Simulation summary

[LDA] Ta4AlC3 [P63/mmc]: a-axis length = 3.093 Å, unit cell dimension c = 23.885 Å [observed: a = 3.112, c = 24.111 Å (293 K, diffraction)]
[LDA] dwornikite (NiSO4·H2O): computed minimum vertical gap between the valence and conduction bands = 1.21 eV
[vdW-DF3-opt2] Pb2Nb2O3(SeO3)4 [C2/c]: a-axis length = 26.696 Å, unit-cell edge length b = 7.014 Å, unit cell dimension c = 7.677 Å, beta = 93.97 °
[vdW-DF2] full-Heusler Ru2VSi (remark: in its own antiferromagnetic order): net magnetic moment μ = 0.00 μB per atom
[HSE06] BeI2 [I41/acd] (remark: it relaxed far from the starting structure): computed energy band gap = 5.22 eV
[RPBE] Cr3Si-type Mo3Al: volume per atom = 15.5 A^3/atom
[optB88-vdW] cubic CoSe2 [Pa-3]: volume per atom = 16.8 A^3/atom [observed: volume 16.76 Å³/atom (diffraction)]
[PBEsol] γ-CuI [F-43m]: longitudinal sound speed c_l = 3.44 km/s, transverse acoustic velocity = 1.67 km/s, Debye temperature T_D = 185 K [observed: longitudinal speed of sound 2.797 km/s (zincblende, single crystal, 300 K, Hill average of single-crystal constants, ultrasonic pulse), Debye temperature 181 K (zincblende)]
[MACE-MPA-0 (a learned potential that was trained on PBE), at its own relaxed structure and not DFT's] L12 PdCu3 [Pm-3m]: volume per atom = 12.9 A^3/atom [observed: volume 12.56 Å³/atom (diffraction)]
[SCAN, Reuss's bound, as under hydrostatic pressure] diopside (CaMgSi2O6): bulk elastic modulus = 113 GPa [observed: bulk modulus 113 GPa (diopside, single crystal, isothermal, static compression)]
[BLYP] FeAl2O4 [Fd-3m]: volume per atom = 10.1 A^3/atom [observed: volume 9.69 Å³/atom (diffraction)]
[PBE] CdTe: C33 = 46.1 GPa, C44 = 18.6 GPa, C66 = 18.6 GPa [observed: C44 19.9 GPa (cubic, single crystal)]
[PBE0] K2Mo2O7 [P-1]: computed minimum vertical gap between the valence and conduction bands = 5.83 eV
[vdW-DF2] A15 V3Ga: net magnetic moment μ = 0.00 μB per atom
[revPBE+D3] GdAgGe [P-62m]: m_spin(Gd) = 6.98 μB
[SCAN] β-MnS [F-43m]: Γ-point TO mode frequency = 289 cm^-1